Computed values

1. ZrS₂, free-standing 2D crystal, +1% uniaxial strain along a shortest lattice vector: r2SCAN strain energy 0.893 meV per atom, in-plane uniaxial stress (+ tensile, − compressive) 0.768 N/m
2. TiBiAl2O6 in R32: PBE formation energy per atom -2.28 eV/atom
3. monoclinic Si₂GeSn in Cm, monoclinic, +3.6% shear strain between [010] and [100]: GFN1-xTB (tight binding) (remark: doubtful: the cells may differ in a second way, such as a distortion that only some of them made, so their differences needn't come from the stated change) strain energy 1.721 meV per atom, shear stress component 0.806 GPa
4. monoclinic PdNi₇Si₈ in Cm, monoclinic: PW91 electronic density of states near the Fermi level (within about 0.4 eV) 0.275 states/eV per atom
5. hexagonal Sc₃RhCo₂Sn₃ in P6̄2m, hexagonal: PBE largest local magnetic moment (spin contribution) 0.570 μB
6. hexagonal WMoCo₆ in P6̄m2, hexagonal, +3.6% shear strain between [1-100] and [0001]: PBEsol electronic density of states near the Fermi level (within about 0.2 eV) 0.795 states/eV per atom, electron spin polarization in an energy window around EF -6.06 %, largest local magnetic moment (spin contribution) 0.304 μB, strain energy 5.992 meV per atom, shear stress component 4.739 GPa
7. monoclinic Ga₂S₃ in Cc, monoclinic: PBEsol CBM effective mass 0.23 m_0
8. orthorhombic TiNbO₄ in Cmmm, orthorhombic: r2SCAN electronic density of states near the Fermi level (within about 0.2 eV) 0.555 states/eV per atom, E − E(Pmn21) 0.78 meV per atom
9. monoclinic HgZn₇Te₈ in Pm, monoclinic, +3% biaxial strain in the (010) plane: PBEsol CBM effective mass 0.05 m_0
10. orthorhombic Ta₂O₅ in Cmmm, orthorhombic, started as Cmmm: PBEsol calculated smallest valence-to-conduction band gap at the same k-point 2.731 eV [experimental value: Ta2O5 (Amm2): band gap 4.0 eV (powder, diffuse reflectance)]
11. PbCdS2 in P4/mmm, on the lattice of SnCdS2: LDA calculated band-gap energy 0.00 eV
12. CuPt-ordered In₂PAs, +1% uniaxial strain along [0001], other dimensions held: GFN1-xTB (tight binding) lowest Γ-point phonon frequency excluding acoustic modes (imaginary reported as negative) 31.54 1/cm
13. tetragonal KMgScN₂ in P4̄m2, tetragonal: PBEsol orientationally averaged effective hole mass (harmonic average) 1.630 m_0, Voigt–Reuss–Hill shear modulus 22.63 GPa, isotropic Young's modulus in the Voigt–Reuss–Hill (VRH) scheme 58.83 GPa, elastic constant C11 126.8 GPa, elastic constant C12 60.01 GPa
14. rhombohedral HfZrWMo₃ in R3m, rhombohedral, +1.5% biaxial strain in the (0001) plane: optB86b-vdW electronic density of states near the Fermi level (within about 0.2 eV) 0.523 states/eV per atom
15. orthorhombic ScNbO₄ in Cmmm, orthorhombic: PBEsol lowest Γ-point phonon frequency excluding acoustic modes (imaginary reported as negative) -113.0 1/cm
16. monoclinic In₂Ga₃P₃As₂ in Cm, monoclinic, -0.75% biaxial strain in the (100) plane: PBE strain energy 1.205 meV per atom, average in-plane stress (tensile positive) -1.001 GPa
17. trigonal InAl₂P₃ in P3m1, trigonal, at 2 GPa: PBE calculated smallest valence-to-conduction band gap at the same k-point 1.898 eV
18. orthorhombic Pb₃Hg₃Zn₂Se₈ in Cmm2, orthorhombic: PBEsol (remark: without LO-TO splitting) highest optical phonon frequency at Γ 196 1/cm
19. monoclinic PbSO₃ in P2₁/m, monoclinic: PBEsol (remark: without LO-TO splitting) highest optical phonon frequency at Γ 914 1/cm [experimental value: highest zone-centre phonon 935 cm⁻¹ (Raman)]
20. monoclinic H₂CdGeO₄ in Pm, monoclinic, -3% biaxial strain in the (001) plane, other dimensions held: PBE+D3(BJ) orientationally averaged effective hole mass (harmonic average) 1.443 m_0
21. tetragonal YSc₄N₅ in I4/m, tetragonal, -1% biaxial strain in the (110) plane: PBEsol strain along the (110) plane normal 0.518 %
22. L12 ScGa₃ in Pm3̄m, cubic, on the lattice of ScAl3: SevenNet-l3i5 (machine-learned potential) longitudinal acoustic velocity (polycrystalline average) 3.963 km/s, aggregate shear-wave velocity VS 1.812 km/s, Debye temperature derived from elastic moduli 234.4 K
23. Sr2CaF6 in Immm, at 15 GPa: SevenNet-l3i5 (machine-learned potential) average volume per atom 13.6 Å³/atom
24. trigonal Mg₂Zn₂S₃Se in P3m1, trigonal: PBEsol average volume per atom 21.7 Å³/atom
25. monoclinic Pt₄SiGe₃ in Pm, monoclinic: PET-OMat-S (machine-learned potential) formation energy per atom -0.51 eV/atom
26. Li3BiO4 in Pmn21: PBEsol mass density 5.122 g/cm^3, avg. NN distance rNN 1.960 Å, a-axis length 6.551 Å, lattice parameter b 5.658 Å, length of lattice vector c 5.139 Å, mean distance between the bismuth site and the 4 closest atoms 2.017 Å
27. IrNiCu in P3m1: MACE-MPA-0 (machine-learned potential) formation energy per atom 0.07 eV/atom
28. tetragonal Li₂TaSe₂ in P4̄m2, tetragonal: WC average volume per atom 20.2 Å³/atom
29. monoclinic NaCu₇O₄ in C2/m, monoclinic: MACE-MPA-0 (machine-learned potential) lowest Γ-point phonon frequency excluding acoustic modes (imaginary reported as negative) 37.18 1/cm
30. PtCu2Al in R3m: r2SCAN calculated band-gap energy 0.00 eV
31. CdMnSeTe in R3m, +2% uniaxial strain along [0001], other dimensions held: PBE+U (remark: not the ground state) orientationally averaged effective hole mass (harmonic average) 0.179 m_0, largest local magnetic moment (spin contribution) 4.593 μB
32. B1 PbTe: PBE average volume per atom 35.8 Å³/atom [experimental value: volume 33.60 Å³/atom (diffraction)]